In the lab, NbCuN2 (R-3m) shows an optical gap of 1.3 eV (optical absorption onset). NbCuN2 (#166) was studied in HSE, where its theoretical E_gap equals 1.2 eV. Au2SrGe2 (#139) was studied in r²SCAN, where its theoretical E_gap equals 0.0 eV. BaB2C16 (#12) was studied in r²SCAN, where its theoretical E_gap equals 0.0 eV. Bi28Pb11Sr28K4 (#195) was studied in HSE, where its theoretical E_gap equals 0.4 eV. GaSr7Ba4Sb9 (#45) was studied in HSE, where its theoretical E_gap equals 1.3 eV. TaNbSiTe4 (P21/c) was studied in HSE, where its theoretical E_gap equals 0.4 eV. Within HSE, BeB2C2 (#60) is found to have a theoretical E_gap of 2.2 eV. Within r²SCAN, Tl2BiInS4 (R-3m) is found to have a theoretical E_gap of 0.7 eV. Pt6AsS11 (#10) was studied in HSE, where its theoretical E_gap equals 0.0 eV. Within HSE, SbAs3O6 (#212) is found to have a theoretical E_gap of 5.0 eV. MgSnO2F2 (Pmma) was studied in r²SCAN, where its theoretical E_gap equals 2.4 eV. Ga2GeSbAs (Imm2) was studied in HSE, where its theoretical E_gap equals 0.7 eV. K3O2Br (#123) was studied in HSE, where its theoretical E_gap equals 2.9 eV. Within HSE, K2SeS4 (#15) is found to have a theoretical E_gap of 2.0 eV. ordered Hf0.5Zr0.5O2 (#51) was studied in HSE, where its theoretical E_gap equals 5.7 eV. Within G0W0 with spin-orbit coupling, Cs2PbGe (C2) is found to have a theoretical E_gap of 1.6 eV. Be4SiO6 (#21) was studied in HSE, where its theoretical E_gap equals 8.5 eV. Mg6Rb2O7 (#136) was studied in HSE, where its theoretical E_gap equals 3.6 eV. Si3O6At (#12) was studied in HSE, where its theoretical E_gap equals 2.6 eV. Within HSE, Zn4Si10O23F2 (#18) is found to have a theoretical E_gap of 5.8 eV. As measured, Ag0.5In0.5ZnS2 (alloy) has an optical gap of 1.95 eV (solid solution of ZnS and AgInS2). InZn2AgS4 (#82) was studied in HSE, where its theoretical E_gap equals 2.1 eV. Within DD-RSH-CAM with spin-orbit coupling, MgK6Br2Cl6 (#225) is found to have a theoretical E_gap of 8.5 eV. FePrO4 (#15) was studied in r²SCAN (remark: 4f levels left out), where its theoretical E_gap equals 1.2 eV. Within HSE, IO2F (Pca21) is found to have a theoretical E_gap of 4.6 eV. Heusler Ru2HfSn (Fm-3m) was studied in r²SCAN, where its theoretical E_gap equals 0.0 eV. In the lab, Al0.5In0.5N (alloy, wurtzite, P63mc) shows an optical gap of 2.56 eV (film, sputtered on sapphire, degenerate n-type 10^20-10^21 cm-3, Burstein-Moss shifted). InAlN2 (I-42d) was studied in DD-r2SCANH with spin-orbit coupling, where its theoretical E_gap equals 3.0 eV. Within HSE, scheelite ZrGeO4 is found to have a theoretical E_gap of 5.8 eV. Within HSE, BaS7 (#5) is found to have a theoretical E_gap of 2.7 eV. When SiC (R3m) is measured, the band gap is 2.73 eV (24-layer polytype, optical). Within HSE, 24R-SiC (#160) is found to have a theoretical E_gap of 2.6 eV. Within DD-RSH-CAM with spin-orbit coupling, TiBaF6 (#166) is found to have a theoretical E_gap of 10.6 eV. Within HSE, ordered Ba0.5Sr1.5PdO3 (#25) is found to have a theoretical E_gap of 2.0 eV. WTiMgBa3O9 (#186) was studied in HSE, where its theoretical E_gap equals 4.4 eV.